{"compound": "LuCsCl₄", "space_group": "R-3m, #166", "method": "SevenNet-l3i5 (machine-learned potential)", "mean atomic volume [Å³ per atom]": 31.8}
{"compound": "ReMo₃S₅Se₃", "space_group": "P3m1, #156", "system": "-1.6% isotropic strain within the (0001) plane", "method": "PBE+D3(BJ)", "mean atomic volume [Å³ per atom]": 17.7}
{"compound": "MoWS₃Te", "space_group": "P3m1, #156", "system": "+1% isotropic strain within the (0001) plane", "method": "PET-OMat-S+D3(BJ) (machine-learned potential)", "mean atomic volume [Å³ per atom]": 19.3}
{"compound": "AlScY₆N₈", "space_group": "C2/m, #12", "method": "PBEsol", "mean atomic volume [Å³ per atom]": 13.2}
{"compound": "Fe₄HfY", "space_group": "F-43m, #216", "system": "spins antiparallel between neighbouring (001) planes", "method": "PBEsol", "mean atomic volume [Å³ per atom]": 13.8}
{"compound": "HgZnF4", "space_group": "I41/amd", "method": "LDA", "mean atomic volume [Å³ per atom]": 11.7}
{"compound": "TaTiSiGe", "space_group": "Pmmn, #59", "system": "-1.2% isotropic strain within the (100) plane", "method": "PBE", "mean atomic volume [Å³ per atom]": 15.7}
{"compound": "Ga8P7As", "space_group": "R3", "system": "+1% biaxial strain in the (0001) plane", "method": "SevenNet-l3i5 (machine-learned potential)", "mean atomic volume [Å³ per atom]": 19.7}
{"compound": "FeZnC₂O₆", "space_group": "R-3, #148", "method": "r2SCAN+rVV10", "mean atomic volume [Å³ per atom]": 9.4}
{"compound": "RuFe2Pt", "space_group": "P4/mmm", "method": "PBEsol", "mean atomic volume [Å³ per atom]": 12.8}
{"compound": "gray selenium (Se)", "system": "uniaxial strain ∥ [1-100]: -4.5%", "method": "PET-OMAD-S+D3(BJ) (machine-learned potential)", "mean atomic volume [Å³ per atom]": 22.0, "observed": "unstrained Se (P3221): volume 27.10 Å³/atom (diffraction)"}
{"compound": "TaMoCo6", "space_group": "P-6m2", "system": "-1.5% biaxial strain in the (0001) plane", "method": "EAM (force field)", "mean atomic volume [Å³ per atom]": 11.9}
{"compound": "BeCd2O3", "space_group": "Imm2", "method": "PBE", "mean atomic volume [Å³ per atom]": 12.9}
{"compound": "CSi₅", "space_group": "P3m1, #156", "method": "LDA", "mean atomic volume [Å³ per atom]": 16.4}
{"compound": "NbCo2Pt", "space_group": "P4/mmm", "system": "+2% uniaxial strain along [110]", "method": "PET-OMat-S (machine-learned potential)", "mean atomic volume [Å³ per atom]": 13.5}
{"compound": "SnGe₂O₆", "space_group": "C222, #21", "method": "r2SCAN", "mean atomic volume [Å³ per atom]": 18.4}
{"compound": "hexagonal dinickel silicide", "system": "pressurized to 10 GPa", "method": "GFN1-xTB (tight binding)", "mean atomic volume [Å³ per atom]": 11.4, "observed": "Ni2Si (P63/mmc) at ambient pressure: volume 10.51 Å³/atom (diffraction)"}
{"compound": "ordered Ga₀.₅Al₀.₅As", "space_group": "P-4m2, #115", "system": "-4.5% isotropic strain within the (001) plane", "method": "GFN1-xTB (tight binding)", "mean atomic volume [Å³ per atom]": 21.8}
{"compound": "Ga₄PSb₂As", "space_group": "Pm, #6", "method": "PBE", "mean atomic volume [Å³ per atom]": 26.1}
{"compound": "NiAs-type chromium monotelluride", "space_group": "P6₃/mmc, #194", "system": "+2% isotropic strain within the (0001) plane", "method": "PET-OMat-S (machine-learned potential)", "remark": "not the ground state", "mean atomic volume [Å³ per atom]": 23.8, "observed": "unstrained CrTe (P63/mmc): volume 21.31 Å³/atom (diffraction)"}
{"compound": "NbTiSr₂O₆", "space_group": "P4/mmm, #123", "system": "-1% isotropic strain within the (001) plane", "method": "PET-OMat-S (machine-learned potential)", "mean atomic volume [Å³ per atom]": 12.8}
{"compound": "Nb₂NaCsO₆", "space_group": "P4/mmm, #123", "method": "PBEsol", "mean atomic volume [Å³ per atom]": 13.0}
{"compound": "GeSc2Se2Te2", "space_group": "Imm2", "method": "PBE", "mean atomic volume [Å³ per atom]": 27.0}
{"compound": "HgTi₂N₂", "space_group": "P4mm, #99", "method": "PBE", "mean atomic volume [Å³ per atom]": 17.1}